DFT results

DFT-PBEsol predicts that a (10-10) slab of Al2GaInO6 in P-3m1 (film thickness 8.2 Å) has an IP of 6.10 eV.

r²SCAN+D3(BJ) gives a 2D form of W3NbS4Se4 in Cm (2-layer-thick film) an average distance from each atom to its closest neighbor of 2.451 Å, a thickness d from the bottommost to the topmost atom of 9.739 Å and an average interlayer spacing of 6.305 Å.

DFT-PBE gives the neutral F vacancy in CrF3 in R-3c (32 atoms per supercell) a cell spin magnetic moment of 25 Bohr magnetons and a largest atomic spin magnetic moment of 2.658 Bohr magnetons.

optB88-vdW predicts that a (1 0 0) slab of tetragonal MoO2 (film thickness 4.7 Å) (remark: doubtful: the cells may be in different spin or electronic states, so their differences needn't come from the stated change) has a magnetization M of 0.36 μB/atom.

GFN1-xTB (tight binding) gives In2Al3As2P3 in Cm a volume per atom of 23.2 Å³/atom.

DFT-PBE predicts that a (0 1 0) slab of SnS in Pnma (film thickness 6.0 Å) has an IP of 5.02 eV. In the lab, SnS (Pnma) shows an ionisation energy of 4.71 eV (single crystal, 300 K, XPS).

PBE0@PBE gives the (110) surface of Pb3Se2Te in I4/mmm (12.5 Å film) an IP of 4.94 eV.

PET-OMat-S+D3(BJ) (machine-learned potential) gives 1T-HfSe2 in P-3m1 a ΔE_f of -1.34 eV per atom.

DFT-PBEsol gives a neutral Fe vacancy in L10 NiFe in P4/mmm (32-atom cell, Fe-rich) a ΔE_f of 2.06 eV.

DFT-PBE predicts that the (10-10) surface of AuCu3Sn4 in P-3m1 (3.6 Å film) (remark: doubtful) has a near-Fermi-level density of states (DOS, window half-width ≈ 0.2 eV) of 0.446 states/eV per atom.

RPBE predicts that a (1 1 0) slab of anatase (TiO2) (film thickness 4.0 Å) (remark: doubtful: it includes the strain energy of another functional's geometry) has a surface energy per unit area of 1.20 J/m². Measurements on TiO2 (anatase, I41/amd) find a mean surface energy of 0.74 J/m² (anhydrous surface).

DFT-PBE gives Co2Fe in P-3m1 a near-Fermi-level density of states (DOS, window half-width ≈ 0.2 eV) of 0.974 states/eV per atom, an avg. Fermi velocity v_F of 3.130 10⁵ m/s, a spin polarization around the Fermi energy of -63.45 % and a largest atomic spin magnetic moment of 2.482 Bohr magnetons.

DFT-PBEsol predicts that the (010) surface of CaC2-II in C2/c (8.2 Å film) has an electron affinity of 3.39 eV.

DFT-r2SCAN gives a (0 1 0) slab of NbTiZr2N4 in C2/m (film thickness 6.3 Å) a WF of 2.93 eV.

DFT-PBEsol predicts that Nb2CuLi5S8 in P1 (closely spaced impurity pair) has an energy of the pair relative to the two isolated defects of 0.011 eV.

MACE-MPA-0 (machine-learned potential) predicts that Ag3Al in Pm-3m has an isotropic shear modulus μ (Hill approximation) of 25.80 GPa, a polycrystalline Young's modulus (Hill) of 70.06 GPa, an enthalpy of mixing ΔH_mix with respect to pure Fm-3m aluminum and Fm-3m silver of -47.97 meV atom⁻¹, a Poisson's ratio (Voigt–Reuss–Hill average) of 0.358, a polycrystalline longitudinal sound velocity of 3.708 km s⁻¹ and a v_t (polycrystal) of 1.746 km s⁻¹.

MACE-MPA-0 (machine-learned potential) predicts that GaB2P3 in Cmc21 has an isotropic shear modulus μ (Hill approximation) of 55.31 GPa, a polycrystalline Young's modulus (Hill) of 139.8 GPa, a Poisson's ratio (Voigt–Reuss–Hill average) of 0.264 and a theoretical Vickers hardness (H_v, empirical model) of 8.352 GPa.

PBE+D4 predicts that a neutral Bi vacancy (site 2 of 6) in Bi3Te2Se in P3m1 (36-atom cell) has a calculated HOMO-LUMO energy gap ΔE_HL of 0.000 eV.

DFT-PBE gives a (1 0 0) slab of Hg3S2Se in I-4m2 (film thickness 6.3 Å) a calculated band gap of 0.80 eV.

HSE06@PBE predicts that a 2D form of Re3Se4Cl in P-1 (2-layer-thick film) has an IP of 6.66 eV.

PW91 gives a (0001)-oriented film of TaSi2 (thickness ≈ 9 Å, W substituted for the outermost Ta) a near-Fermi-level density of states (DOS, window half-width ≈ 0.2 eV) of 0.590 states/eV per atom.

DFT-HSE06 predicts that rhombohedral FeBiO3 has a calculated widest gap in the density of states around E_F of 3.449 eV, a calculated HOMO-LUMO energy gap ΔE_HL of 3.449 eV and a largest atomic spin magnetic moment of 3.928 Bohr magnetons. When it is measured, the ordered moment is 3.8 μB (for Fe, approximate).

DFT-PBE gives the (11-20) surface of GaInAsSb in R3m (4.4 Å film) an IP of 5.03 eV.

DFT-PBEsol predicts that Ga2AlInAsSb3 in Cm has a calculated band gap of 0.00 eV.

SCAN predicts that a (0 1 0) slab of Al2GaPAs2 in Imm2 (film thickness 12.0 Å) has an electron affinity of 4.10 eV.

WC predicts that a (11-20) slab of SnPbSSe in R3m (film thickness 12.6 Å) has an electron affinity of 3.43 eV.

optB86b-vdW predicts that Cr2ThSi2 in I4/mmm has a near-Fermi-level density of states (DOS, window half-width ≈ 0.4 eV) of 0.837 states/eV per atom and a largest atomic spin magnetic moment of 2.198 Bohr magnetons. Measurements on it find an ordered moment of 1.2 μB (for Cr, give or take 0.15, at 1.5 K, by neutron diffraction, on a powder).

DFT-HSE06 predicts that the (11-20) surface of Al2NP in P3m1 (3.5 Å film) has a calculated E_g (direct) of 3.668 eV.

DFT-PBEsol gives Ti2CO in R-3m a lowest zone-centre optic mode frequency (negative when imaginary) of 247.6 1/cm.

PET-OMat-S (machine-learned potential) predicts that In5P4Sb in I-4m2 (remark: without LO-TO splitting) has an ω_max(Γ) of 300 1/cm.

DFT-r2SCAN gives Si9C in R3m (remark: doubtful: it includes the strain energy of another functional's geometry) a ΔE_f of 0.19 eV per atom.

DFT (LDA) gives the (001) surface of Ru in Fm-3m (5.6 Å film) a near-Fermi-level density of states (DOS, window half-width ≈ 0.2 eV) of 1.689 states/eV per atom.